We ran GGA-PBEsol on polar o-HfO₂ with 6.25% of the cations replaced by Yb and 1.56% of the O sites left vacant as compensation (zero external stress, random alloy modelled by one Hf₃₀Yb₂O₆₃ SQS) (remark: not checked against measurements) and found that its a-axis lattice parameter is 5.237 Å, its cell length b is 5.030 Å and its lattice constant c is 5.067 Å. When polar o-Hf₀.₅Zr₀.₅O₂ with 6.25% of the cations replaced by Y and 1.56% of the O sites left vacant as compensation ((111) growth plane, +2% biaxial strain, disorder represented by a single quasi-random Hf₁₅Zr₁₅Y₂O₆₃ supercell) is calculated with GGA-PBEsol (remark: not checked against measurements), the a-axis lattice parameter is 5.292 Å, the cell length b is 5.093 Å and the lattice constant c is 5.118 Å. When B3-type Ga₀.₇₅Sc₀.₂₅N with Al at 50% cation-site occupancy (zero external stress, random alloy modelled by one Al₂₄Sc₁₂Ga₁₂N₄₈ SQS) is calculated with r²SCAN, the a-axis lattice parameter is 4.528 Å. We ran r²SCAN on rhombohedral ordered Na₀.₅Li₂.₅Sn₂ [R3m, #160] and found that its a-axis length of the hexagonal cell is 4.955 Å and its c (hexagonal axes) is 31.436 Å. When TiBe12 [I4/mmm] is calculated with r²SCAN, the a-axis length is 7.325 Å and the lattice parameter c is 4.147 Å. When TiBe12 (I4/mmm) is measured, a = 7.35, c = 4.19 Å (powder diffraction). We ran r²SCAN on orthorhombic Pd₂B [Pnnm, #58] (with b the longest axis and c the shortest) and found that its a-axis length is 4.709 Å, its unit cell dimension b is 5.136 Å and its lattice parameter c is 3.147 Å. Measurements on it find a = 4.692, b = 5.127, c = 3.11 Å (diffraction, on the paper's own axes). We ran r2SCAN+rVV10 on polar o-HfO₂ co-doped on the cation sublattice with Si (3.12%) and Sn (3.12%) (zero external stress, random alloy modelled by one Hf₃₀SiSnO₆₄ SQS) (remark: not checked against measurements) and found that its a-axis lattice parameter is 5.251 Å, its cell length b is 5.001 Å and its lattice constant c is 5.032 Å. We ran GGA-PBEsol on the perovskite polymorph of BaSnO₃ ((110) film at +2% biaxial strain, space group Ibam, pseudocubic axes a ≤ b) (remark: not checked against measurements; its symmetry isn't settled) and found that its cell length a is 4.137 Å, its unit-cell dimension b is 4.137 Å, its lattice parameter c is 4.205 Å, its volume per formula unit is 71.91 Å³, its mean angle subtended at a shared anion by adjacent octahedral cations is 173.4 ° and its largest deviation of α, β or γ from 90° is 1.9 °. We ran GGA-PBEsol on a superlattice of alternating (111) layers of perovskite SrTiO₃ and CaTiO₃ (repeat unit of 1 then 3 cation planes, zero applied stress, P21 symmetry, axes a ≤ b ≤ c of the pseudocubic cell) (remark: not checked against measurements) and found that its cell length a is 3.820 Å, its unit-cell dimension b is 3.832 Å, its lattice parameter c is 3.832 Å, its volume per formula unit is 56.10 Å³, its mean angle subtended at a shared anion by adjacent octahedral cations is 157.1 ° and its largest deviation of α, β or γ from 90° is 0.6 °. When polar orthorhombic (Pca21) ZrO2 with Ce on 6.25% of the cation sites ((001) film at 0% biaxial strain, one quasi-random Zr30Ce2O64 cell) is calculated with r2SCAN+rVV10 (remark: not checked against measurements), the a-axis lattice parameter is 5.289 Å, the cell length b is 5.088 Å and the lattice constant c is 5.111 Å. We ran r2SCAN+rVV10 on perovskite (SrTiO₃)_8 containing 1 substitutional Cd at Sr positions (stress-free, space group C2, pseudocubic axes a ≤ b ≤ c) (remark: not checked against measurements) and found that its cell length a is 3.885 Å, its unit-cell dimension b is 3.885 Å, its lattice parameter c is 3.885 Å, its volume per formula unit is 58.62 Å³ and its mean angle subtended at a shared anion by adjacent octahedral cations is 165.7 °. We ran LDA on Mg/Ti co-substituted GaN in the layered hexagonal phase, kept flat, with cation-site fractions of 4.17% and 4.17%, respectively (zero external stress, random alloy modelled by one Ga₄₄Mg₂Ti₂N₄₈ SQS) (remark: not checked against measurements) and found that its a-axis lattice parameter is 3.295 Å and its lattice constant c is 4.628 Å. We ran LDA on wurtzite GaN with Sc on 25% of the cation sites ((0001) film at +2% biaxial strain, one quasi-random Ga36Sc12N48 cell) (remark: not checked against measurements) and found that its a-axis lattice parameter is 3.304 Å and its lattice constant c is 5.049 Å. We ran LDA on perovskite (BaTiO₃)_8 containing 4 substitutional Hf at Ti positions (a single unstressed quasirandom cell of Cc symmetry, pseudocubic lattice parameters a ≤ b ≤ c) (remark: not checked against measurements) and found that its cell length a is 4.044 Å, its unit-cell dimension b is 4.046 Å, its lattice parameter c is 4.046 Å, its volume per formula unit is 66.21 Å³ and its mean angle subtended at a shared anion by adjacent octahedral cations is 175.9 °. When Lu-substituted wurtzite GaN (50% cation-site substitution) (zero external stress, random alloy modelled by one Ga₂₄Lu₂₄N₄₈ SQS) is calculated with r²SCAN (remark: not checked against measurements), the a-axis lattice parameter is 3.476 Å and the lattice constant c is 5.247 Å. We ran GGA-PBEsol on a (110) rs-MgO/rs-BeO SL (1/1 periodicity in cation planes, mechanically free, P21 space group, pseudocubic axes chosen so that a ≤ b) (remark: not checked against measurements; the rock-salt cell is probably only metastable) and found that its cell length a is 4.231 Å, its unit-cell dimension b is 4.264 Å, its lattice parameter c is 4.071 Å, its volume per formula unit is 18.35 Å³ and its largest deviation of α, β or γ from 90° is 2.3 °.